1. CsCl-type MgLa, -1% biaxial strain parallel to (001): DFT (PBE) (remark: without LO-TO splitting) highest Γ-point phonon frequency 196 cm^-1
2. Sn2Si in Imma, +1% uniaxial strain along [010], other dimensions held: DFT (PBE) DOS near EF (about ±0.2 eV) 0.111 states/eV per atom, energy difference ΔE with respect to the unstrained lattice 0.708 meV atom⁻¹, longitudinal stress in uniaxial tension (+) or compression (−) 0.797 GPa
3. Hg5Se4Te in I-4m2, No. 119: PET-OMat-S (machine-learned potential) bulk modulus K 39 GPa
4. V2O5 in C2/c, on the lattice of Nb2O5: DFT (PBE) mean NN distance 1.671 Å, mean bond length between the V site and its 6 nearest neighbours 2.113 Å
5. LiHg2Al2 in P4/nmm, No. 129: DFT (PBEsol) atomic volume 21.0 Å3/atom
6. rock-salt RbH in Fm-3m, -0.75% biaxial strain in the (001) plane: DFT (PBEsol) atomic volume 25.5 Å3/atom [lab value: unstrained RbH (Fm-3m): volume = 27.35 Å³/atom (298 K, diffraction)]
7. In2O3 in R3m: DFT (PBEsol) (remark: without LO-TO splitting) highest Γ-point phonon frequency 593 cm^-1 [lab value: In2O3 (cubic bixbyite, Ia-3): highest zone-centre phonon = 636.2 cm⁻¹ (single crystal, 10 K, Raman spectroscopy)]
8. ScGa2AlN4 in Pm, No. 6: HSE06 hybrid DFT calculated bandgap energy 3.81 eV